α-PtTi / EAM (force field) (remark: without LO-TO splitting) / highest optical phonon frequency at Γ 257 1/cm
Cd3HgS2Te2 (P3m1), +2% uniaxial strain along [0001] / MACE-MPA-0 (machine-learned potential) (remark: without LO-TO splitting) / highest optical phonon frequency at Γ 240 1/cm
monoclinic sodium lanthanum thallium telluride (NaLa$_2$TlTe$_4$) (No. 10) / PBEsol (remark: without LO-TO splitting) / highest optical phonon frequency at Γ 147 1/cm
rhombohedral manganese fluorotitanate (MnTiF$_6$) (No. 148), same cell size and shape as MnNiF$_6$ / PET-OMat-S (machine-learned potential) (remark: without LO-TO splitting) / highest optical phonon frequency at Γ 618 1/cm
orthorhombic VW intermetallic (No. 67) / PBEsol (remark: without LO-TO splitting) / highest optical phonon frequency at Γ 283 1/cm
cubic silicon(IV) fluoride (SiF$_4$) (No. 217) / r2SCAN+D3(BJ) (remark: without LO-TO splitting) / highest optical phonon frequency at Γ 980 1/cm
orthorhombic HfNb$_2$Mo$_3$ intermetallic (No. 38) / PBEsol (remark: without LO-TO splitting) / highest optical phonon frequency at Γ 236 1/cm
trigonal ClI$_2$K$_3$ (No. 164) / MACE-MPA-0 (machine-learned potential) (remark: without LO-TO splitting) / highest optical phonon frequency at Γ 161 1/cm
3R-MoSe2 (R3m) / vdW-DF2 (remark: without LO-TO splitting) / highest optical phonon frequency at Γ 302 1/cm; vs measured: MoSe2 (bilayer, P63/mmc): highest zone-centre phonon = 354 cm⁻¹ (few layers, 2 layers, 4 K, near-resonant Raman)
tetragonal potassium strontium antimonide (KSrSb) (No. 129) / rVV10 (remark: without LO-TO splitting) / highest optical phonon frequency at Γ 140 1/cm
Nb (Fddd), at 9 GPa / optB88-vdW (remark: without LO-TO splitting) / highest optical phonon frequency at Γ 245 1/cm
tetragonal Sc$_3$Ti$_3$Ru$_2$Al$_4$ intermetallic (No. 139), +6.75% shear deformation between [100] and [001] / HSE06 (remark: without LO-TO splitting) / highest optical phonon frequency at Γ 378 1/cm